First-principles data

[DFT-PBEsol] Cd3ZnTe3S (Pmm2), +2% uniaxial strain along [001] (remark: without LO-TO splitting): highest-frequency Γ mode without LO–TO splitting = 252 cm-1
[DFT-PBEsol] MgTl2SiTe4 (I-42m) (remark: without LO-TO splitting): highest-frequency Γ mode without LO–TO splitting = 334 cm-1
[SevenNet-0+D3(BJ) (machine-learned potential)] KY2F7 (Cmmm) (remark: without LO-TO splitting): highest-frequency Γ mode without LO–TO splitting = 519 cm-1
[DFT-r2SCAN] MgAu2GeO4 (I-4) (remark: without LO-TO splitting): highest-frequency Γ mode without LO–TO splitting = 768 cm-1
[optB88-vdW] In4BiSb3 (P-43m), +2.4% uniaxial strain along [001], other dimensions held (remark: without LO-TO splitting): highest-frequency Γ mode without LO–TO splitting = 152 cm-1
[PET-MAD-S 1.6+D3(BJ) (machine-learned potential)] Ag2SnGeBr6 (R3), -1.5% uniaxial strain along [0001] (remark: without LO-TO splitting): highest-frequency Γ mode without LO–TO splitting = 195 cm-1
[EAM (force field)] Ta3ZrW2 (P4/mmm), +3% uniaxial strain along [001] (remark: without LO-TO splitting): highest-frequency Γ mode without LO–TO splitting = 181 cm-1
[DFT-PBEsol] ZB InP (remark: without LO-TO splitting): highest-frequency Γ mode without LO–TO splitting = 296 cm-1 [observed: highest zone-centre phonon = 306.9 cm⁻¹ (zinc blende (B3), confocal micro-Raman)]